Simulation summary

| compound | space group | method | static dielectric constant | measured |
|---|---|---|---|---|
| monoclinic double perovskite Sr2YNbO6 | - | HSE06+D3 | 27.6 | static permittivity = 32 (ceramic, microwave frequency) |
| Cs2W3O9(TeO3) | P63 | PBE0 | 20.5 | - |
| Sm-211 (BaSm2CuO5) | - | BLYP | 27.8 | static permittivity = 16.5 (ceramic, microwave frequency) |
| SmNbO4 | C2/c | PBE+D3 | 21.6 | static permittivity = 18.8 (ceramic, microwave frequency (GHz)) |
| calcite CaCO3 | - | revPBE | 8.8 | static permittivity = 8 (calcite, typical rounded value, at MHz to GHz) |
| barium gadolinium zinc oxide (BaGd2ZnO5) | Pnma, No. 62 | PBE+D3 | 23.8 | static permittivity = 17.2 (ceramic, at 9.8 GHz) |
| marshite (CuI) | - | GGA-PBE | 8.1 | static permittivity = 6.5 (experimental value quoted from Hanson et al.) |
| Bi4Ge3O12 | I-43d, No. 220 | HSEsol | 14.4 | static permittivity = 16 (cubic, single crystal, unclamped) |
| chalcopyrite ZnSiP2 | - | PBE+D3 | 12.1 | static permittivity = 11.2 |
| zincblende BP | - | PBE+D3 | 9.3 | static permittivity = 11 (zincblende, 300 K) |
| CsCl-type CsBr | - | HSEsol | 7.5 | static permittivity = 6.5 (298 K, at 2 MHz) |
| YVO4 | I41/amd | r2SCAN+D4 | 11.0 | static permittivity = 11.03 (polycrystal, microwave TE01δ resonator) |
| dysprosium gallium garnet (Dy3Ga5O12) | - | r2SCAN+D4 | 12.4 | static permittivity = 12.36 (two-terminal capacitance at 1 MHz) |
| malayaite (CaSnSiO5) | - | HSEsol | 19.3 | static permittivity = 11.4 (polycrystal, microwave dielectric measurement) |
| rutile MgF2 | P42/mnm | r2SCANh | 5.0 | static permittivity = 5.5 |
| brucite Mg(OH)2 | P-3m1, No. 164 | HSEsol | 7.4 | static permittivity = 7 (powder) |